Simulation summary

Calculations on RhSnSbO6 (Cmmm) with r2SCAN yield a formation energy of -1.5 eV/atom.
Calculations on Be$_{2}$GeO$_{4}$ (Pnnm) with r2SCAN yield a formation energy of -2.4 eV/atom.
Calculations on BaSrFeWO$_{6}$ (C2) with r²SCAN+U yield a formation energy of -2.7 eV/atom.
Calculations on TiSnWO$_{6}$ (P2$_{1}$/c) with r2SCAN yield a formation energy of -2.4 eV/atom.
Calculations on MnNi$_{4}$Ga$_{3}$ (R$\bar{3}$m) with r2SCAN yield a formation energy of -0.4 eV/atom.
Calculations on CaMg$_{3}$Co$_{2}$H$_{12}$ (P$\bar{4}$m2) with r2SCAN yield a formation energy of -0.3 eV/atom.
Calculations on BaCd(O$_{2}$)$_{2}$ (I4$_{1}$/a) with r²SCANh yield a formation energy of -0.9 eV/atom.
Calculations on PdCu$_{3}$Be$_{4}$ (I4/mmm) with revTPSS yield a formation energy of -0.2 eV/atom.
With r2SCAN, we obtain for Nb$_{3}$W (P4/mmm) a formation energy of 0.0 eV/atom.
With r²SCAN+rVV10, we obtain for Sn$_{7}$Te$_{3}$S$_{10}$Cl$_{8}$ (P1) a formation energy of -0.7 eV/atom.
Calculations on KNaNi$_{2}$O$_{4}$ (P1) with r²SCAN+U yield a formation energy of -1.3 eV/atom.
Calculations on WB6O12 (Pnnm) with HSE06 yield a formation energy of -2.3 eV/atom.
Calculations on ZnMo$_{2}$O$_{4}$ (Imma) with r²SCAN+U yield a formation energy of -1.8 eV/atom.
With PBEsol, we obtain for ScZn2 (P63/mmc) a formation energy of -0.4 eV/atom.
Calculations on Sr$_{5}$Ga$_{6}$O$_{14}$ (P2$_{1}$/c) with r2SCAN yield a formation energy of -2.6 eV/atom.
Calculations on MgHf$_{3}$S$_{6}$ (I4$_{1}$/amd) with r²SCAN+rVV10 yield a formation energy of -1.7 eV/atom.
Calculations on CsMgH$_{3}$ (P6$_{3}$/mmc) with r²SCANh yield a formation energy of -0.3 eV/atom.
With r²SCAN+D4, we obtain for AcSb$_{2}$S (Cmcm) a formation energy of -1.2 eV/atom.
Calculations on SbSiTe3 (P-31m) with HSE06+D3 yield a formation energy of -0.1 eV/atom.
With r²SCAN+rVV10, we obtain for BaAc$_{3}$Co$_{3}$NiC$_{8}$ (P4$_{1}$) a formation energy of -0.2 eV/atom.
With r2SCAN, we obtain for LiNiRhSb (P4/nmm) a formation energy of -0.4 eV/atom.
With r2SCAN, we obtain for Ce$_{2}$Ta$_{3}$Nb$_{3}$S$_{12}$ (P$\bar{6}$2m) a formation energy of -1.6 eV/atom.
With r2SCAN, we obtain for GdB$_{3}$O$_{6}$ (P2$_{1}$/c) a formation energy of -2.9 eV/atom.
With r2SCAN, we obtain for Zr2TaBeB5 (P3m1) a formation energy of -0.9 eV/atom.
Measurements on Sb2Se3 (Pnma) find a formation enthalpy of -0.265 eV per atom (at 298.15 K, by direct synthesis calorimetry). Calculations on Sb2Se3 (C2/m) with r²SCAN+rVV10 yield a formation energy of -0.3 eV/atom.
With r2SCAN, we obtain for Pb$_{2}$HfTiO$_{6}$ (P2$_{1}$/c) a formation energy of -2.6 eV/atom.
Calculations on BiTa$_{3}$S$_{6}$ (P6$_{3}$22) with HSE06 yield a formation energy of -1.1 eV/atom.
Calculations on La$_{3}$SnO$_{2}$ (I4/mmm) with r²SCAN+rVV10 yield a formation energy of -2.4 eV/atom.
Calculations on Na$_{2}$TaNbO$_{4}$ (P$\bar{6}$m2) with HSE06 yield a formation energy of -2.3 eV/atom.
Calculations on La$_{6}$Mg$_{2}$P$_{3}$S$_{4}$ (R$\bar{3}$m) with r²SCAN+rVV10 yield a formation energy of -2.0 eV/atom.
With r2SCAN, we obtain for CsHgSbTe3 (P21/c) a formation energy of -0.5 eV/atom.
With r2SCAN, we obtain for Ca2YC6 (C2/m) a formation energy of -0.2 eV/atom.